DFT results

PBE run on epsilon-Fe (11-20), 4.9 Å thick (remark: doubtful) finished: work function = 3.83 eV [lab value: Fe (α, Im-3m): work function 4.5 eV (polycrystal, Richardson value with fitted prefactor, thermionic emission)]
PBEsol+D3 run on LiBC5 (010) in #38, 3.8 Å thick finished: work function = 5.46 eV
PBE run on IrCu (11-20) in #187, 4.0 Å thick finished: work function = 4.48 eV
r²SCAN run on PtNiGe (100) in #59, 5.6 Å thick finished: work function = 4.93 eV
HSE06 run on ScInSe3 in #156, 2D sheet, 2-layer (remark: doubtful: the k-mesh, or the interpolation on it, may be too coarse) finished: work function = 3.74 eV
PBEsol run on MnFePdNi in P4mm, (110) surface, 5.7 Å film finished: work function = 4.61 eV
PBEsol+D3(BJ) run on In2GaS4 in P3m1, sheet, 2 layers (remark: doubtful) finished: work function = 4.18 eV
LDA run on WTi5C6 in C2/m, (100) surface, 19.2 Å film finished: work function = 4.38 eV
PBE run on Cr3Te4 (110) in #12, 11.2 Å thick finished: work function = 4.65 eV [lab value: Cr3Te4 (C2/m): work function 5.49 eV (film, 7 nm, synchrotron photoemission)]
PW91 run on TiVO4 (010) in #65, 13.2 Å thick finished: work function = 5.47 eV
WC run on AgIn in P-6m2, (11-20) surface, 4.9 Å film finished: work function = 4.16 eV
PBEsol run on NbB2, (11-20) film, about 9 Å thick, with Ta for the outermost Nb finished: work function = 4.86 eV